{"compound": "aqueous conversion of [Zr(C3H2O4)2(H2O)4] (square antiprismatic, singlet, ligand bound by 4 carboxyl O) to [Zr(C3H2O4)2(H2O)3] (capped trigonal prismatic, singlet, ligand bound by 4 carboxyl O)", "system": "balanced by liquid water; ligand, in any protonation state: malonate", "method": "LC-ωPBE-D3(BJ)/SMD//B3LYP-D4 with no outer waters", "remark": "not checked against measurements", "standard Gibbs free energy change at 25 °C [kJ/mol]": -10.4}
{"compound": "InGaZnO4 (amorphous, low density, 5.24 g/cm³)", "system": "Zn atom (neighbours O at 1.85, 1.90, 2.06 and 2.10 Å; nearest metal Zn at 2.93 Å), defect-free, melt-quenched sample 4", "method": "LAK ΔSCF on r2SCAN geometries", "remark": "not checked against measurements; a learned potential made the glass", "Zn 2p chemical shift in binding energy, referenced to the average of all Zn sites in the defect-free film [eV]": -0.05}
{"compound": "Lu7Te", "space_group": "Cmcm", "system": "c > b > a", "method": "r²SCAN", "remark": "a lower, magnetic state may exist", "a [Å]": 3.741, "cell parameter along the b axis [Å]": 12.200, "lattice constant c [Å]": 19.727, "measured": "a = 3.742, b = 12.278, c = 19.77 Å (diffraction, on the paper's own axes)"}
{"compound": "pseudomorphic Pd on Ru(0001)", "method": "r2SCAN+rVV10", "remark": "this method missed its lab check on wetting; this method wrongly makes the bulk metal magnetic", "ΔE per atom for adding monolayer 1 from unstrained bulk metal (< 0 for wetting) [eV]": -0.47, "ΔE per atom for adding monolayer 2 from unstrained bulk metal [eV]": 0.04, "ΔE per atom for adding monolayer 3 from unstrained bulk metal [eV]": 0.05, "change in surface energy on adding the first monolayer, relative to the bulk metal [J/m^2]": -1.19}
{"compound": "β-Ga2O3", "system": "F on the O site (F_O), O position with three nearest neighbors, two of them Ga on octahedral sites, defect charge +1", "method": "r²SCAN", "shortest F–Ga interatomic distance [Å]": 1.94, "F–Ga stretching force constant for the nearest Ga atom [eV/Å²]": 5.7, "distance from F to each of its 2nd to 3rd closest Ga neighbors [Å]": 2.18, "F–Ga stretching force constant for the 2nd to 3rd nearest Ga atoms [eV/Å²]": -0.6}
{"compound": "*SiH2N(CH3)2 → *N(CH3)2 + *SiH2 on the Si-terminated (110) facet of Mo3Si", "method": "harmonic transition-state theory on RPBE//rev-vdW-DF2", "remark": "further bonds break past the saddle", "decadic logarithm of the forward rate coefficient in s⁻¹ at 200 °C": 6.2, "decadic logarithm of the forward rate coefficient in s⁻¹ at 300 °C": 7.6, "decadic logarithm of the forward rate coefficient in s⁻¹ at 400 °C": 8.6, "log10(k_rev/s⁻¹) at 300 °C, per site at unit coverages": 9.8}
{"compound": "loss of one H atom from adsorbed CH3CH(CH3)NC(CH3)N to the Al/Co-terminated CoAl(110) surface, leaving CH3CH(CH2)NC(CH3)N* and H*", "method": "harmonic transition-state theory on r2SCAN+rVV10//rev-vdW-DF2", "remark": "the same calculation in rev-vdW-DF2 missed its lab check on barriers; the energy of spin polarization is rev-vdW-DF2's; the slab's lower magnetic state isn't used", "decadic logarithm of the forward rate coefficient in s⁻¹ at 200 °C": 10.0, "decadic logarithm of the forward rate coefficient in s⁻¹ at 300 °C": 10.3, "decadic logarithm of the forward rate coefficient in s⁻¹ at 400 °C": 10.5, "log10(k_rev/s⁻¹) at 300 °C, per site at unit coverages": 2.4}
{"compound": "TiO2 (rutile)", "system": "film orientation: (111), strain: 50% of full match to WO2, space group: C2/c, axes: ideal rutile cell with a ≤ b, single domain, temperature: 0 K, fixed strain", "method": "GGA-PBEsol", "remark": "the same calculation in r2SCAN+rVV10 missed its lab check; undoped rutile TiO2 comes out much too soft", "average static dielectric constant": 184, "static εr perpendicular to the film surface": 208, "static dielectric tensor component εaa": 121, "b-axis static k value": 121, "total (ionic + electronic) dielectric constant in the c direction": 312}
{"compound": "gaseous As(OMe)2", "system": "name: dimethoxoarsenic", "method": "r2SCAN-D4//ωB97X-D3(BJ)", "remark": "not checked against measurements", "IP_vert [eV]": 7.86, "adiabatic ionization energy [eV]": 6.94, "E(neutral) − E(anion) with both at the neutral equilibrium geometry [eV]": 0.58, "adiabatic electron affinity Eea [eV]": 0.87, "anion vertical electron detachment energy (VEDE) [eV]": 1.01}
{"compound": "non-crystalline GaF3", "system": "reaction Ga* + 3 F* + 3 Sn(acac)2(g) → Ga vacancy + Ga(acac)3(g) + 3 SnF(acac)(g) at a top Ga atom (originally bonded to 5 F), A = 1.39 nm² per surface cell", "method": "rev-vdW-DF2//r2SCAN+rVV10", "remark": "r2SCAN+rVV10 missed its lab check on which materials etch; one site of one small amorphous model", "energy change of the overall reaction per etched atom [eV]": 0.77}
{"compound": "decomposition of adsorbed SiCl3CH3 to adsorbed CH3 and adsorbed SiCl3 on the Ru(0001) surface", "method": "optB88-vdW//rev-vdW-DF2", "remark": "the same calculation in rev-vdW-DF2 missed its lab check; further bonds break past the saddle", "activation energy from the adsorbed reactant [eV]": 0.60, "transition-state energy referenced to the vapour-phase reactant [eV]": -0.12}
{"compound": "Al at the Σ3 (111)[1-10] symmetric tilt grain boundary (coherent twin) in fcc Rh", "system": "substituting for Rh, 1.33 solute atoms per nm²", "method": "PBEsol + Landauer transport", "remark": "the same calculation in r2SCAN missed its lab check on pure metals' clean boundaries; may not be converged", "solute-induced increase in specific grain boundary resistance [fΩ m²]": 0.081, "specific resistance (resistance × area) [fΩ m²]": 0.159, "R̄ [%]": 25.9, "Landauer conductance divided by cross-sectional area [×10¹⁵ S/m²]": 1.630}
{"compound": "a-SiO2 with a surface OH coverage of 4.1 per nm²", "system": "reaction O-H* + Mo(PhEt)2 → O-Mo(PhEt)(PhEt·H)* (Mo(PhEt)2 = bis(ethylbenzene)molybdenum) at a full inhibitor layer of bis(dimethylamino)dimethylsilane (bound by SiMe2(NMe2)2 + H* → SiC4H12N* + C2H7N; 2.1 per nm²), less one molecule per cell,, 1.45 nm² supercell, gas pressure 10 Pa", "method": "transition-state theory on optB88-vdW//r2SCAN+rVV10", "remark": "not checked against measurements; a lower path may exist; a spectator ligand has slipped on or left its metal; an unconfirmed saddle; one patch of a glass that a learned potential made; the reference layer relaxed to a lower form; the slab has a lower form; with estimated vibrations", "log10 of the site-normalized net reaction rate in s⁻¹ at 150 °C, with competing channels neglected": -17.1, "log10 of the site-normalized net reaction rate in s⁻¹ at 250 °C, with competing channels neglected": -14.1, "log10 of the site-normalized net reaction rate in s⁻¹ at 350 °C, with competing channels neglected": -12.5}
{"compound": "amorphous 1:3:6 indium-gallium-zinc oxide", "system": "O atom (neighbours Zn at 1.91 Å (which has 3 O), Ga at 1.93 Å (4 O), Zn at 1.99 Å (4 O), Zn at 2.17 Å (4 O); 2.67 Å from the defect) at an O vacancy (charge 0; the missing O was bonded to 1 Ga and 3 Zn; nearest metals Zn at 1.5 Å, Ga at 1.5 Å, Zn at 2.0 Å, Zn at 2.3 Å and Zn at 3.4 Å)", "method": "HSE06 ΔSCF on r2SCAN geometries", "remark": "not checked against measurements; a learned potential made the glass", "O 1s chemical shift in binding energy, referenced to the average of all O sites in the defect-free film [eV]": 0.11}
{"compound": "amorphous Si3N4 (NH2: 4.3 nm⁻², NH: 4.3 nm⁻²)", "system": "C atom (in C4F5; bonded to 2 F and C) of reacted hexafluorobutadiene (split into C4F5 (on N) and F (on Si)), adsorbed at an areal density of 0.86/nm²", "method": "r2SCAN ΔSCF on r2SCAN+rVV10 geometries", "remark": "not checked against measurements; one small patch, and a learned potential made the glass; the surface is metastable, as it has a lower form; other products may be lower", "ΔBE_initial-state(C 1s) vs. C bonded to 2 F and C in C4F6(g) [eV]": -1.34}
{"compound": "substitutional S on the Al site at the Σ3 (111)[1-10] symmetric tilt grain boundary of CsCl-type RhAl", "system": "substituted for Al where the boundary is most open, one solute atom per 0.61 nm² of grain boundary", "method": "r²SCAN", "remark": "not checked against measurements", "E_seg vs. substitutional solute in bulk RhAl (E_seg < 0: segregation favored) [eV]": -2.14}
{"compound": "reaction (Cp)* → cyclo[CCHCHCHCH]* + H* on Si-terminated CoSi2(111) precovered with 2.0 Co(Cp) per nm²", "system": "lateral cell area: 1.49 nm²", "method": "optB88-vdW//rev-vdW-DF2", "remark": "not checked against measurements", "energy of reaction with all species adsorbed separately [eV]": -0.10}
{"compound": "InN", "space_group": "P63mc", "system": "(10-10) IDB*, εzz = −3% (z ∥ plane normal), enthalpy at the corresponding fixed σzz", "method": "r²SCAN", "remark": "not checked against measurements", "planar fault energy [mJ/m²]": 247}
{"compound": "H2O adsorbed on Mo(110) precovered with 6.2 Br per nm²", "system": "1.12 nm² cell", "method": "rev-vdW-DF2", "remark": "this method missed its lab check on clean surfaces", "E_ads (negative if bound) [eV]": -0.67, "change in adsorption energy relative to the clean surface (positive = weaker binding) [eV]": 0.01}
{"compound": "gas-phase dissociation AlMe(iPr) → Al(iPr) + CH3", "method": "PBE0-D3(BJ)//ωB97X-D3(BJ)", "remark": "not checked against measurements", "energy required to break the bond at T = 0 K [eV]": 2.00}
{"compound": "hydrogenated amorphous carbon (a-C:H) with 36% H (modelled as C96H54)", "system": "one CO molecule, at one cell's lowest site, centred 2.67 Å from the nearest atom of the undisturbed glass, closest contact O to H 2.52 Å, at rest", "method": "r2SCAN+rVV10", "remark": "the glass is a bond-switching model; for the intact gas, which may also react with the glass", "sum of the net Bader charges of the molecule's atoms [e]": -0.05, "intramolecular bond distance [Å]": 1.140, "maximum host-atom displacement [Å]": 0.03, "glass strain energy [eV]": 0.00}
{"compound": "baddeleyite (O2Zr)", "system": "O–Si complex (O_i–Si_Zr), charge 0, at a 3-fold site of O, C1 symmetry, atom: the defect's O, with 1 O, 1 Si and 1 Zr as neighbours", "method": "r²SCAN", "remark": "the structure may be metastable in r2SCAN", "Einstein frequency along the stiffest axis (all other atoms fixed) [cm^-1]": 749, "Einstein wavenumber along the intermediate principal axis (all other atoms fixed) [cm^-1]": 519, "single-atom vibrational frequency in the softest direction with all other atoms frozen [cm^-1]": 292}
{"compound": "[Zn(C2H3N4)(H2O)5]+ (solvent: water)", "system": "octahedral, singlet, ligand bound by 1 ring N; ligand, in any protonation state: 3-amino-1,2,4-triazole", "method": "B3LYP-D4/C-PCM with no outer waters", "bond length d(Zn–N) to the ligand's ring donor atom [Å]": 2.047, "shortest Zn–O(water) distance [Å]": 2.134, "maximum Zn–O(water) bond length [Å]": 2.196}
{"compound": "clean tungsten (110) surface", "system": "reaction [C2H3O2]* + HfCpCl3 → Cl* + [C2H3O2]Hf(C5H5)Cl2* (HfCpCl3 = trichloro(cyclopentadienyl)hafnium) at a full inhibitor layer of acetic acid (bound by AcOH → C2H3O2* + ½ H2; 7.4 per nm²), less one molecule per cell,, slab cell with a surface area of 1.48 nm²", "method": "r2SCAN+rVV10", "remark": "not checked against measurements; an unconfirmed saddle", "ETS − E(separated reactants) [eV]": 1.74, "ETS − EIS, with the adsorbed state as initial state (IS) [eV]": 2.16}